SnGeSi (Imm2) was studied in LAK, where its volume per atom equals 27 Å³/atom.
A sheet of Zr2WVSe8 was studied in PBE, where its computed band gap equals 0.0 eV.
Within r2SCAN, InGa2AlSb4 (Pmm2) (biaxial ε_∥ = -1.6%, (001) plane) is found to have a strain energy of 4.155 meV/atom and a ⟨σ_∥⟩ (tension positive) of -1.391 GPa.
Within PBEsol, γ′-Ni3Al (uniaxial [001] strain of +2.4%, laterally clamped) is found to have a DOS near E_F (about ±0.2 eV) of 0.923 states/eV per atom, an average Fermi velocity of 2.352 10⁵ m/s, a spin polarization near the Fermi level of -40.54 %, a largest atomic spin magnetic moment of 0.242 μ_B, a strain energy of 4.853 meV/atom and a stress along the uniaxial loading direction (positive for tension) of 6.104 GPa. Experiment gives unstrained Ni3Al (cubic Cu3Au type (L1_2), Pm-3m) an ordered moment of 0.075 μB (for Ni, magnetisation).
Within PBEsol, Pb2STe (C2/m) is found to have a volume per atom of 29 Å³/atom.
Within PET-MAD-S 1.6 (machine-learned potential), Ni2AsBi (P-6m2) (-0.75% biaxial strain in the (0001) plane) is found to have a strain energy of 0.781 meV/atom and a ⟨σ_∥⟩ (tension positive) of -0.972 GPa.
Within r2SCAN, CsScMo2O8 (P-3m1) (uniaxial [1-100] strain of +1%, laterally clamped) is found to have an electron band mass of 1.16 mₑ.
Within vdW-DF-cx, Sn2Si3Ge5 (Imm2) (+1.5% [010] uniaxial strain) is found to have a strain energy of 1.847 meV/atom and a stress along the uniaxial loading direction (positive for tension) of 1.619 GPa.